InPS4 in I-4; hybrid DFT (HSE06); calculated minimum direct band gap: 3.60 eV; vs experiment: band gap = 3.44 eV